Simulation summary

| Crystal | Space group | Case | Method | Remark | Result | measured |
|---|---|---|---|---|---|---|
| cubic CePt2 | Fd-3m | - | MACE-MPA-0 (a learned potential that was trained on PBE), at its own relaxed structure and not DFT's | - | mean atomic volume 19.5 Å^3/atom | - |
| spinel Ga2O4Zn | - | - | PBEsol, harmonic, on the crystal relaxed again in that | without LO-TO splitting | highest Γ-point phonon frequency 683 1/cm | highest zone-centre phonon 706 cm⁻¹ (powder, Raman) |
| Ba2Cu3O4Cl2 | I4/mmm | - | DFT (PBEsol) | - | mean atomic volume 18.9 Å^3/atom | volume 19.10 Å³/atom (diffraction) |
| akimotoite (MgO3Si) | R-3 | - | PBE0 | - | mean atomic volume 8.7 Å^3/atom | volume 8.75 Å³/atom (diffraction) |
| skutterudite CoSb3 | - | - | DFT (PBE) | - | formation energy -0.17 eV/atom | formation enthalpy -67 kJ/mol (skutterudite) |
| AgAsSe2 | R-3m | - | HSE06+D3 | - | mean atomic volume 20.3 Å^3/atom | volume 22.54 Å³/atom (diffraction) |
| rock-salt SrTe | Fm-3m | on the r2SCAN+rVV10 structure | G0W0 from HSE06 | - | calculated energy band gap 3.37 eV | smallest direct gap 3.6 eV (optical spectroscopy) |
| monoclinic B3Ca5FO9 | Cm | - | hybrid DFT (HSE06) | - | a 8.131 Å; length of lattice vector b 16.078 Å; unit-cell edge length c 3.541 Å; β angle 100.79 ° | a = 8.129, b = 16.051, c = 3.539 Å (diffraction structure determination, on the paper's own axes) |